KSbS2 (No. 15) | BEEF-vdW | calculated smallest direct gap: 1.818 eV; vs lab value: band gap = 1.67 eV (polycrystal, 300 K, database entry flagged as not calculated)
MgP2O6 (C2/m), on the lattice of MgAs2O6 | HISS+SOC | calculated smallest direct gap: 7.848 eV
HfIrBi (No. 216), on the lattice of HfCoBi | B3PW91 | calculated smallest direct gap: 1.644 eV
Pb2SnS2Te (No. 164), +1.2% uniaxial strain along [0001] | HSE06 | calculated smallest direct gap: 0.588 eV | energy relative to the unstrained cell: 0.625 meV/atom | uniaxial stress, positive in tension: 0.617 GPa
ordered Zn0.5Hg0.5Se0.25Te0.75 (No. 156) | HSE06 | calculated smallest direct gap: 0.329 eV | hole mass (harmonic mean over directions): 0.143 m_e
ordered MgS0.6Se0.2Te0.2 (No. 44), at 2 GPa | HSE06 | calculated smallest direct gap: 2.939 eV
HfTi2SiO8 (No. 35) | PBEsol0 | calculated smallest direct gap: 4.113 eV
ordered Sc0.25In0.25Al0.5N (No. 166), -3.6% biaxial strain in the (0001) plane, other dimensions held | B3LYP | calculated smallest direct gap: 3.818 eV